| Formula | Symmetry | Case | Theory | Remark | Result | observed |
|---|---|---|---|---|---|---|
| AgCuO2 | P63/mmc | - | r2SCAN+U | without scattering by spins | lattice thermal conductivity along the a axis at 300 K from the Boltzmann transport equation with r2SCAN+U 33.45 W/(m·K); r2SCAN+U phonon thermal conductivity in the b direction at 300 K from the Boltzmann transport equation 33.45 W/(m·K); c-axis lattice thermal conductivity at 300 K from the Boltzmann transport equation with r2SCAN+U 38.25 W/(m·K); r2SCAN+U Boltzmann-transport lattice thermal conductivity κl along the highest-κ direction at 300 K 38.25 W/(m·K); orientation-averaged κph at 300 K with all elements monoisotopic (Boltzmann transport, r2SCAN with a Hubbard U correction) 35.96 W/(m·K) | - |
| ScTiCN | P4/mmm | - | DFT-r2SCAN | - | shear modulus μ 182 GPa; modulus of elasticity 434 GPa | - |
| MgGa2As2S4 | R-3m | - | r2SCAN+rVV10 | - | formation energy from the elements -0.8 eV per atom | - |
| Sc4AlP5 | I4/m | - | DFT-r2SCAN | - | calculated band gap Eg 0.0 eV | - |
| PtAu2Al6 | Immm | wavelength: 633, thickness: 10 | DFT-PBEsol | - | lowest plasma energy Ep over electric-field directions 7.34 eV; intermediate principal plasma energy normalized to the largest 0.98; width of the transparency window above the lowest plasmon 0.00 eV; reflectance R at λ = 633 nm 83 %; −ε1/ε2 at 633 nm 3.09; CIE 1976 lightness (L*) 75 | - |
| In4GaN5 (201) | P2_1 | - | r2SCAN+rVV10 | - | γ_surf 1.7 J/m2 | - |
| LiMg4Cd2Ga (101) | I4/mcm | - | DFT-r2SCAN | - | γ_surf 0.7 J/m2 | - |
| chalcopyrite-type LiPN2 | - | temperature: 300 | DFT-HSE06 | - | κph at 300 K along the most thermally conductive direction, from the BTE at the HSE06 level 48.53 W/(m·K); mean phonon thermal conductivity κph at 300 K for isotopically pure material (Boltzmann transport, HSE06) 46.01 W/(m·K); four-phonon scattering fraction for heat-carrying phonons at 300 K (BTE, HSE06) 4.2 %; cutoff MFP giving half of the total lattice thermal conductivity at 300 K by the BTE with the HSE06 hybrid functional 66.9 nm; BTE-calculated a-axis lattice thermal conductivity κL at T = 300 K at the HSE06 level 41.79 W/(m·K); HSE06 phonon thermal conductivity in the b direction at 300 K from Boltzmann transport theory 41.79 W/(m·K) | - |
| HfW2Be2C4 | P-3m1 | - | DFT-HSE06 | - | total magnetic moment per atom 0.0 μ_B/atom | - |
| SbAs | P6_3mc | - | DFT-r2SCAN | - | calculated band gap Eg 0.0 eV | SbAs (R3m): band gap = 0 eV (metallic, no gap) |
| Mg3Ga2P4 | I-42m | - | DFT-r2SCAN | - | incompressibility 67 GPa | - |
| AlGe8As | R3m | wavelength: 940, thickness: 800, diameter: 10, bias: 2.8, gap: HSE06, bands: hse06 | HSE06, with r2SCAN's spin-orbit correction | - | calculated absorber energy bandgap (Eg) in the photodiode 0.65 eV | - |
| Ni2PtSb | I4/mmm | - | DFT-r2SCAN | - | formation energy from the elements -0.1 eV per atom | - |
| Ta6O | C2/m | - | DFT-r2SCAN | - | atomic volume 16 A^3/atom | - |
| RuRh3In4 | P4/mmm | - | r2SCAN+rVV10 | - | volumetric mass density 11.13 g cm⁻³; energy above the lowest-energy combination of other phases 7 meV per atom; E_coh 4.78 eV per atom; Fermi-level density of states 0.17 per eV per atom | - |
| Li2Ba3Te2F4 | I4/mmm | - | HSEsol | - | atomic volume 23 A^3/atom | - |